Formula & Space group & System & experimental value & Method & V/N [Å³ per atom] \\
\hline
trigonal Zr$_{3}$NbIn$_{2}$C$_{2}$ & #156 & - & - & DFT-r2SCAN & 17.7 \\
tetragonal Pb$_{4}$SnS$_{3}$Se$_{2}$ & #139 & at 2 GPa & - & AM05 & 25.8 \\
orthorhombic Mg$_{2}$TiSiN$_{4}$ & #31 & - & - & DFT-HSE06 & 11.4 \\
C2Cl2FNS & P212121 & +3.6% biaxial strain in the (001) plane & unstrained C2Cl2FNS (P212121): volume 20.56 Å³/atom (193 K, diffraction) & HSE06+D3 & 21.8 \\
BiAs7Se12 & Pm & - & - & rVV10 & 26.4 \\
tetragonal ordered Hf$_{0.25}$Zr$_{0.75}$O$_{2}$ & #89 & - & - & MACE-MPA-0 (machine-learned potential) & 11.5 \\
triclinic PPbF$_{7}$ & #2 & - & - & optPBE-vdW & 12.9 \\
rhombohedral Lu$_{2}$SnSe & #166 & - & - & DFT-PBEsol & 24.4 \\
orthorhombic PtFeNi$_{4}$ & #47 & - & - & DFT-PBEsol & 11.4 \\
triclinic C$_{6}$H$_{11}$NSe$_{5}$ & #1 & at 4 GPa & - & CHGNet 0.3.0+D3(BJ) (machine-learned potential) & 10.0 \\
monoclinic C$_{6}$H$_{4}$ClNO & #4 & at 1.5 GPa & - & rVV10 & 10.1 \\
tetragonal Au$_{2}$InBi & #123 & -0.75% uniaxial strain along [100] & - & PET-MAD-S 1.6 (machine-learned potential) & 24.4 \\
tetragonal Ru$_{5}$Pt$_{4}$ & #139 & - & - & SevenNet-l3i5 (machine-learned potential) & 14.6 \\
trigonal HfPt$_{2}$S$_{2}$Se$_{4}$ & #156 & - & - & HSE06+D3 & 21.9 \\
rhombohedral MnSe & #166 & - & MnSe (P63mc): volume 24.70 Å³/atom (diffraction) & MACE-MPA-0 (machine-learned potential) & 20.1 \\
rhombohedral B$_{4}$N$_{2}$PSb & #160 & - & - & rev-vdW-DF2 & 10.6 \\